1. titanium dioxide [Fd-3m]: HSE06 calculated minimum direct band gap 3.357 eV [experiment: TiO2 (anatase, I41/amd): smallest direct gap 3.5 eV]
2. shcherbinaite (vanadium pentoxide): rev-vdW-DF2 calculated minimum direct band gap 2.010 eV [experiment: smallest direct gap 2.3 eV (powder, diffuse reflectance)]
3. Ag<sub>2</sub>Au<sub>2</sub>SnPbO<sub>4</sub> [C2], (001) biaxial strain, ε = +0.5%: r2SCAN calculated minimum direct band gap 1.251 eV
4. Y<sub>3</sub>CuS<sub>6</sub> [P-1]: PBEsol (remark: doubtful: the gap is so narrow that the bands may be crossed or inverted) calculated minimum direct band gap 0.310 eV
5. HfGeS4 [I41/a]: r2SCAN calculated minimum direct band gap 0.857 eV
6. barium aluminum tantalate [Fm-3m], at 5 GPa: DD-PBE0 calculated minimum direct band gap 5.540 eV
7. YLuO<sub>3</sub> [Pnma], (001) biaxial strain, ε = +4.5%: r2SCAN+D3(BJ)-ATM calculated minimum direct band gap 4.566 eV
8. 6H-SiC [P63mc], +2.4% biaxial strain in the (0001) plane: HSE06 calculated minimum direct band gap 4.123 eV [experiment: unstrained SiC (cubic, F-43m): smallest direct gap 6.0 eV (300 K)]
9. CdZnIn<sub>4</sub>O<sub>8</sub> [R3m], (0001) biaxial strain, ε = -0.8%: HSE06 calculated minimum direct band gap 2.140 eV, energy relative to the unstrained structure 1.450 meV per atom, average in-plane stress (σ<sub>xx</sub> + σ<sub>yy</sub>)/2 (tensile > 0) -2.205 GPa
10. ordered Si<sub>0.5</sub>Ge<sub>0.5</sub>O<sub>2</sub> [I4<sub>1</sub>/a]: HSE06+D3(BJ) calculated minimum direct band gap 5.842 eV
11. Mg2CdZnO4 [P-4m2], +1% biaxial strain in the (001) plane: r2SCAN calculated minimum direct band gap 1.838 eV
12. triclinic SnAg₂BeTe₃Se [P1]: PBEsol calculated minimum direct band gap 0.331 eV
13. dolomite (CaMgC<sub>2</sub>O<sub>6</sub>): vdW-DF3-opt1 calculated minimum direct band gap 5.497 eV
14. chalcopyrite beryllium silicon nitride, at 2.5 GPa: DSH calculated minimum direct band gap 5.718 eV
15. InAl<sub>2</sub>Sb<sub>3</sub> [Imm2]: PBEsol calculated minimum direct band gap 0.811 eV
16. tin diselenide [I-42d], lattice fixed to that of GeSe<sub>2</sub>: HSE06 calculated minimum direct band gap 2.062 eV [experiment: unstrained SnSe2 (CdI2 type (C6), P-3m1): smallest direct gap 1.62 eV (direct transition, optical absorption)]
17. TiRuAl<sub>2</sub> [F-43m], (001) biaxial strain, ε = +2.4%: PBE0 calculated minimum direct band gap 1.666 eV
18. Cd<sub>4</sub>MgS<sub>4</sub>Se [R3m], (11-20) biaxial strain, ε = +2.4%: HSE06 calculated minimum direct band gap 1.598 eV
19. ordered AlAs<sub>0.5</sub>Sb<sub>0.5</sub> [I-42d]: HSE06 calculated minimum direct band gap 1.853 eV
20. silver aluminum selenide [P4<sub>2</sub>/m]: PBEsol calculated minimum direct band gap 2.804 eV [experiment: AgAlSe2 (I-42d): band gap 2.55 eV]
21. Pb5SnS4Se2 [P-3m1], +1.2% biaxial strain in the (11-20) plane: HSE06 calculated minimum direct band gap 0.690 eV
22. Rb2PdF3Br [Amm2], on the lattice of K2PdF3Br: PBEsol calculated minimum direct band gap 1.138 eV
23. Rb<sub>2</sub>KTlI<sub>4</sub> [P2/m], ε_[100] = -1.2%, uniaxial: HSE06 calculated minimum direct band gap 4.299 eV
24. Pb<sub>5</sub>HgSe<sub>3</sub>Te<sub>3</sub> [P3m1]: HSE06 calculated minimum direct band gap 1.035 eV
25. Cs<sub>2</sub>KRhF<sub>6</sub> [Fm-3m]: PBE0 calculated minimum direct band gap 5.239 eV
26. Cd3HgS2Te2 [P3m1]: HSE06 calculated minimum direct band gap 0.522 eV
27. HfTiRuPtSb2 [Cc], +1.6% uniaxial strain along [010]: BEEF-vdW calculated minimum direct band gap 0.883 eV
28. ordered Sn<sub>0.25</sub>Si<sub>0.75</sub> [Cm], (001) biaxial strain, ε = +3%: r2SCANh calculated minimum direct band gap 1.161 eV
29. ordered Hg<sub>0.25</sub>Zn<sub>0.75</sub>S [P-43m]: HSE06 calculated minimum direct band gap 2.409 eV
30. Sn2PtSe6 [P-31m], +1.5% biaxial strain in the (0001) plane, other dimensions held: GLLB-SC calculated minimum direct band gap 1.626 eV
31. InGa<sub>3</sub>Sb<sub>3</sub>As [Pmm2]: HSE06 calculated minimum direct band gap 0.225 eV
32. α-platinum dioxide [P6<sub>3</sub>mc], (0001) biaxial strain, ε = +2%: GW (G₀W₀@r2SCAN) calculated minimum direct band gap 3.171 eV